First-principles data

compound	space group	theory	result	lab value
perovskite MgKH3	-	HSE06 hybrid DFT	volume 13 Å³ per atom	volume = 13.04 Å³/atom (diffraction)
tetragonal AlCsCl4	#88	DFT-LDA	depth of absorption at 30.4 nm by TDDFT 216.5 nm; depth of absorption at 58.4 nm by TDDFT 13.1 nm; reflectance at 30.4 nm by TDDFT 0.27 %; reflectance at 58.4 nm by TDDFT 7.3 %; depth of absorption at 30.4 nm over that at 58.4 nm 16.5	-
tetragonal Ir2BaP2	#139	r2SCAN meta-GGA	share of sunlight that a flat surface absorbs 56 %; plasmonic quality −ε1/ε2 at 633 nm 0.00; reflectance at 633 nm 38 %; transmittance of daylight through a film 10 nm thick 40 %; contrast of the reflectance between polarisations at 633 nm 2 points	-
rhombohedral CdCN2	#166	r2SCAN+D4	static dielectric constant 11	-
trigonal SnCu2BaS4	#152	r2SCAN meta-GGA	electron effective mass 0.19 electron masses	-
monoclinic CeCl2F6	#5	r2SCAN+rVV10	magnetic moment 0.0 μB per atom	-
LiTiIrPt	F-43m	r2SCAN meta-GGA	volume 14 Å³ per atom	-
tetragonal Ir7Fe	#123	r2SCAN meta-GGA	largest atomic moment 3.04 μB; magnetisation 0.00 T; size of the spin polarisation at Fermi level 0.0 %; lead of parallel spins over the best other order -111 meV per magnetic atom	-
hexagonal Be3Mn	#194	r2SCAN meta-GGA	formation energy -0.1 eV per atom	-
rhombohedral HfSrP2	#166	r2SCAN meta-GGA	formation energy -1.4 eV per atom	-
tetragonal SnTl2Sr	#123	r2SCAN, for the best-conducting or the mean polarisation	energy of the lowest plasmon for the best-conducting or the mean polarisation 10.87 eV	-
monoclinic SbAs3S6	#7	r2SCAN+rVV10	formation energy -0.2 eV per atom	-
MnP-type ZrTe	-	r2SCAN meta-GGA	volume 25 Å³ per atom	volume = 24.20 Å³/atom (293 K, diffraction)
orthorhombic AlRbSi2O6	#20	r2SCAN meta-GGA	formation energy -3.0 eV per atom	-
TcRuAl2	Fm-3m	GGA-PBEsol	magnetic moment 0.0 μB per atom	-
rhombohedral SnZnPt	#166	r2SCAN+rVV10	magnetic moment 0.0 μB per atom	-
defect chalcopyrite CdGa2Se4	I-4	G0W0 with the Wannier-Mott model (from r2SCAN)	energy of the lowest direct exciton by G0W0 and the Bethe-Salpeter equation 2.76 eV	-
cubic AuPtScLu	#216	r2SCAN meta-GGA	volume 20 Å³ per atom	-
cubic Ga2CuLi	#225	r2SCAN meta-GGA	volume 14 Å³ per atom	-
tetragonal KF5	#139	vdW-DF3-opt2	magnetic moment 0.0 μB per atom	-
trigonal VNaTeO6	#143	HSE06 hybrid DFT	computed least direct gap 3.26 eV	-
trigonal Tl2Sb2S	#157	r2SCAN+rVV10	density 7.17 g/cm³; energy above competing phases 28 meV/atom; cohesive energy 2.90 eV/atom	-
Pt2CdZn	P4/mmm	r2SCAN meta-GGA	volume 16 Å³ per atom	volume = 15.22 Å³/atom (diffraction)
monoclinic MoTeO5	#4	r2SCAN+rVV10	formation energy -1.6 eV per atom	-